At the DFT-PBEsol level, ordered Hf<sub>0.4</sub>Zr<sub>0.6</sub>N [I4/mmm] (on the lattice of Hf2Ti3N5) shows an average nearest-neighbour interatomic distance of 2.157 Å and an average Zr-site bond length (6 nearest neighbors) of 2.177 Å.

According to PET-OMat-S (machine-learned potential), Cr4VN5 [R-3m] has an atomic volume of 8.8 Å³/atom.

At the AM05 level, HfWMo2N4 [C2/m] (+1% biaxial strain in the (001) plane) shows a density of states N(E) averaged over approximately E<sub>F</sub> ± 0.2 eV of 0.356 states/eV per atom.

According to DFT-r2SCAN, wurtzite ZnS [P6<sub>3</sub>mc] (started as wurtzite) has a total energy with respect to the P63mc structure of 1.05 meV atom⁻¹.

At the DFT-PBE level, Zr<sub>2</sub>CN [P4/mmm] shows an atomic volume of 12.6 Å³/atom.

At the PBE0 level, hexagonal LaCl3 [P63/m] shows a calculated E<sub>g</sub> of 6.45 eV. Experiment gives it an optical gap of 6.53 eV (10 K, luminescence excitation spectrum).

According to BLYP, intermetallic NiCuAl<sub>5</sub> [Cm] has a calculated E<sub>g</sub> of 0.00 eV.

According to DFT (LDA), ordered Cd<sub>0.25</sub>Zn<sub>0.75</sub>S<sub>0.25</sub>Se<sub>0.75</sub> [R3m] (-1% uniaxial strain along [1-100]) has an atomic volume of 22.1 Å³/atom.

At the DFT (LDA) level, iron cobalt nickel boride (FeCo<sub>2</sub>NiB<sub>4</sub>) [Pm] (-2% biaxial strain in the (010) plane) shows a lattice constant a of 3.792 Å, a b lattice parameter of 3.089 Å, a unit-cell parameter c of 4.955 Å, a crystal density of 7.886 g/cc, an average nearest-neighbour interatomic distance of 1.926 Å and a shortest bond length from Co to its first coordination sphere of 1.986 Å.

According to PET-OMat-S (machine-learned potential), titanium tantalum oxide (TiTaO<sub>4</sub>) [Pmn2<sub>1</sub>] (+2% biaxial strain in the (100) plane) has an atomic volume of 11.8 Å³/atom.

At the DFT (LDA) level, intermetallic CdAg [Pm-3m] (on the lattice of MgAg) shows a second-order elastic constant C<sub>44</sub> of 72.24 GPa and a Hill-averaged Poisson ratio of 0.411.

At the DFT-r2SCAN level, Zr<sub>8</sub>Mo<sub>4</sub>CN<sub>3</sub> [P-3m1] (at 16 GPa) shows a change in cell volume of -7.949 %.

According to DFT-r2SCAN, intermetallic MnAuAl<sub>4</sub> [I422] (+1.5% uniaxial strain along [001]) has a density of states N(E) averaged over approximately E<sub>F</sub> ± 0.2 eV of 0.362 states/eV per atom, a spin polarization P close to the Fermi level of 9.27 % and a maximum atom-resolved spin moment of 2.778 μ_B.

At the DFT-PBEsol level, ordered Hg<sub>0.25</sub>Mg<sub>0.75</sub>S<sub>0.75</sub>Se<sub>0.25</sub> [P3m1] shows a calculated E<sub>g</sub> of 0.71 eV.

At the DFT-PBEsol level, SiC7 [P-43m] shows a calculated minimum direct energy gap of 2.739 eV.

At the DFT-PBEsol level, SnSi<sub>5</sub>C<sub>6</sub> [P3m1] shows a harmonic average of the effective mass of holes over crystal directions of 0.598 m_0, a shear modulus (VRH average) of 156.9 GPa, a Hill Young's modulus E<sub>H</sub> of 373.8 GPa, a second-order elastic constant C<sub>11</sub> of 428.2 GPa and a second-order elastic constant C<sub>12</sub> of 106.1 GPa.

According to DFT-PBE, SiO<sub>2</sub> [P6<sub>3</sub>22] (+0.75% biaxial strain in the (11-20) plane) has an atomic volume of 16.4 Å³/atom. Measurements on unstrained SiO2 (P3121) find a volume of 12.62 Å³/atom (diffraction).

At the DFT (LDA) level, CdI2-type NiTe<sub>2</sub> (+1% biaxial strain in the (0001) plane) shows a density of states N(E) averaged over approximately E<sub>F</sub> ± 0.2 eV of 0.524 states/eV per atom, an average v<sub>F</sub> of 6.167 10⁵ m/s, a total energy per atom referenced to zero strain of 2.072 meV atom⁻¹ and a mean in-plane stress σ<sub>∥</sub> (positive = tensile) of 1.437 GPa.

According to optB88-vdW, tin lead silicide (SnPbSi<sub>6</sub>) [R3m] (-1.5% biaxial strain in the (0001) plane, other dimensions held) has a total energy per atom referenced to zero strain of 5.876 meV atom⁻¹ and a mean in-plane stress σ<sub>∥</sub> (positive = tensile) of -2.682 GPa.

According to DFT-PBEsol, ferruccite (NaBF4) [Cmcm] (+3.6% shear strain between [010] and [001]) (remark: without LO-TO splitting) has an ω<sub>max</sub>(Γ) of 1087 1/cm.

At the DFT-PBEsol level, intermetallic TiTaNb<sub>2</sub>Co<sub>4</sub> [Amm2] shows a lattice constant a of 4.145 Å, a b lattice parameter of 6.536 Å, a unit-cell parameter c of 7.888 Å, a crystal density of 10.11 g/cc, an average nearest-neighbour interatomic distance of 2.522 Å and a shortest bond length from Ti to its first coordination sphere of 2.501 Å.

According to DFT-r2SCAN, Ca3In [Fm-3m] (+1.5% biaxial strain in the (111) plane) has a density of states N(E) averaged over approximately E<sub>F</sub> ± 0.2 eV of 0.655 states/eV per atom, an average v<sub>F</sub> of 4.384 10⁵ m/s, a total energy per atom referenced to zero strain of 3.061 meV atom⁻¹ and a mean in-plane stress σ<sub>∥</sub> (positive = tensile) of 0.954 GPa.

According to DFT-PBEsol, copper vanadium oxide (Cu<sub>4</sub>VO<sub>4</sub>) [I-4] has an enthalpy of formation of -1.06 eV atom⁻¹.

According to DFT-PBE, lutetium indium oxide (LuInO<sub>3</sub>) [P6<sub>3</sub>/mmc] has a crystal density of 8.085 g/cc, an average nearest-neighbour interatomic distance of 2.148 Å, a lattice constant a of 3.594 Å, a unit-cell parameter c of 12.40 Å and a min. NN distance for In of 2.075 Å. Measurements on LuInO3 (P63cm) find a density of 8.3 g/cm³.

According to DFT-PBE, silver copper sulfide (AgCuS<sub>2</sub>) [P2<sub>1</sub>/c] has a density of states N(E) averaged over approximately E<sub>F</sub> ± 0.2 eV of 0.396 states/eV per atom.

At the DFT-PBEsol level, hcp Pb [P63/mmc] (remark: without LO-TO splitting) shows an ω<sub>max</sub>(Γ) of 73 1/cm.

At the GFN1-xTB (tight binding) level, WZrS<sub>3</sub>Se [P3m1] (at 2 GPa) (remark: doubtful: it relaxed to a cell whose proportions differ from the given one's by over 8%) shows an atomic volume of 18.9 Å³/atom.

According to DFT-PBEsol, Mn3PO7 [R3m] (remark: without LO-TO splitting) has an ω<sub>max</sub>(Γ) of 1017 1/cm.

At the AM05 level, YScO3 [R32] shows an enthalpy of formation of -3.48 eV atom⁻¹.

At the MACE-MPA-0 (machine-learned potential) level, copper cobalt aluminum selenide (CuCo<sub>4</sub>AlSe<sub>8</sub>) [F-43m] (-1.5% uniaxial strain along [111], other dimensions held) shows a total energy per atom referenced to zero strain of 1.965 meV atom⁻¹ and a tension-positive uniaxial stress of -2.286 GPa.

According to DFT-r2SCAN, ordered Ti<sub>0.5</sub>Zr<sub>0.5</sub>Te<sub>2</sub> [P2/m] has a calculated E<sub>g</sub> of 0.00 eV.

At the DFT-PBE level, K2CaNI [P4/mmm] shows an atomic volume of 31.5 Å³/atom.